DFT results

Formula & Space group & System & observed & Theory & Result \\
\hline
In3Se2S & Cm & -1% biaxial strain in the (100) plane & - & PBE0@PBE & calculated minimum vertical band gap 1.629 eV \\
Heusler Co$_{2}$MnSi & - & - & volume = 11.09 Å³/atom (diffraction) & GGA-PBEsol & mean atomic volume 10.8 Å3/atom \\
ZnS & No. 156 & -3% biaxial strain in the (0001) plane & unstrained ZnS (P63mc): volume = 19.81 Å³/atom (diffraction) & PET-OMAD-S+D3(BJ) (machine-learned potential) & mean atomic volume 17.9 Å3/atom \\
WC-type MoN & P-6m2 & +2% uniaxial strain along [1-100] & - & GGA-PBEsol & density of states N(E) averaged over approximately E$_{F}$ ± 0.2 eV 0.541 states/eV per atom; mean carrier speed at the Fermi energy 6.256 10⁵ m/s; E$_{strained}$ − E$_{unstrained}$ 6.518 meV/atom; tension-positive uniaxial stress 10.47 GPa \\